Computed values

PBE+D3(BJ) run on P4SeS5 (Cm), at 1 GPa finished: calculated E_gap = 0.00 eV
PBE0 run on Hg3SSe2 (I-4m2), on the lattice of Cd3SSe2 (remark: doubtful: the run may have ended in a false, metastable or unconverged electronic or spin state) finished: calculated E_gap = 0.29 eV
r2SCAN+D3(BJ) run on Sb2Se2Te (R-3m, #166), using the Ga2Se2Te cell parameters finished: calculated E_gap = 0.00 eV
GGA-PBEsol run on GaIn2N3 (I-4m2, #119) finished: calculated E_gap = 0.00 eV
PBE0@PBE run on SrCsBr3 (Pnma, #62), (001) biaxial strain, ε = +2% finished: calculated E_gap = 6.33 eV
RPBE run on Ti2NP (R-3m) finished: calculated E_gap = 0.00 eV
GGA-PBEsol run on Sn3GeS8, free-standing 2D crystal, uniaxial strain of +1% parallel to the shortest primitive vector finished: calculated E_gap = 1.11 eV
r2SCAN0 run on HgZnSeTe (R3m) finished: calculated E_gap = 1.27 eV
WC run on Cu3PTe4 (I-42m, #121), (100) biaxial strain, ε = +2% finished: calculated E_gap = 0.00 eV
GGA-PBE run on CrWMoC2 (R3m), on the lattice of TiWMoC2 finished: calculated E_gap = 0.00 eV
PBEsol0 run on zinc-blende InSb (remark: doubtful: the run may have ended in a false, metastable or unconverged electronic or spin state) finished: calculated E_gap = 0.00 eV [lab value: band gap 0.17 eV (zincblende, 300 K)]
GGA-PBEsol run on BaCl2 (Pnma, #62), biaxially strained by -3.6% in the (001) plane, cell otherwise fixed finished: calculated E_gap = 4.60 eV
PBE0@PBE run on Hg2BrI (I4mm, #107), (110) biaxial strain, ε = +2% finished: calculated E_gap = 2.90 eV
GGA-PBE run on CuOsYLu (F-43m, #216) finished: calculated E_gap = 0.00 eV
GGA-PBEsol run on rutile-type ZrO2 finished: calculated E_gap = 3.59 eV [lab value: ZrO2 (phase not stated): band gap 5.83 eV]
GW (G0W0 from PBE) run on CaF2 (Fm-3m) finished: calculated E_gap = 10.34 eV [lab value: optical gap 11.2 eV (VUV reflectance)]
LDA run on TaC (P63/mmc) finished: calculated E_gap = 0.00 eV
GGA-PBEsol run on Ga2CS (R-3m, #166) finished: calculated E_gap = 0.00 eV
HSE06@PBE run on Cd2MgSTe2 (Imm2, #44) finished: calculated E_gap = 1.56 eV
PBE+D4 run on Cd3HgS2Se2 (P3m1, #156) finished: calculated E_gap = 0.26 eV
PBE0@PBE run on Y2InGaO6 (R3) finished: calculated E_gap = 5.22 eV
HSE03 run on c-HfO2 finished: calculated E_gap = 5.12 eV [lab value: HfO2 (monoclinic, P21/c): band gap 6.0 eV (approximate)]
LDA run on Cu3Ni3Si2 (Pmm2, #25) finished: calculated E_gap = 0.00 eV
HSE run on Al5B2As7 (R3m, #160) finished: calculated E_gap = 1.17 eV
LDA run on Pt5SSe5Te4 (P3m1, #156), (0001) biaxial strain, ε = -2% finished: calculated E_gap = 0.00 eV
AM05 run on TiMgO3 (P4mm, #99) finished: calculated E_gap = 2.87 eV [lab value: TiMgO3 (R-3): band gap 3.7 eV (298 K)]
GGA-PBE run on 3C-SiC, uniaxial strain ε = +1.2% along [110] finished: calculated E_gap = 1.25 eV [lab value: unstrained SiC (β, sphalerite, F-43m): band gap 2.3 eV (298 K)]
r²SCAN run on BiSb (Pm-3m, #221) finished: calculated E_gap = 0.00 eV
GGA-PBE run on HgCdSTe (P2, #3), biaxially strained by +3% in the (100) plane, cell otherwise fixed finished: calculated E_gap = 0.45 eV
GGA-PBEsol run on calcite-type MnCO3 (remark: not the ground state) finished: calculated E_gap = 1.65 eV
PBE+D4 run on BeKN (Cmce, #64) finished: calculated E_gap = 1.63 eV
B3LYP run on Sn3Si5 (P-43m, #215) finished: calculated E_gap = 1.66 eV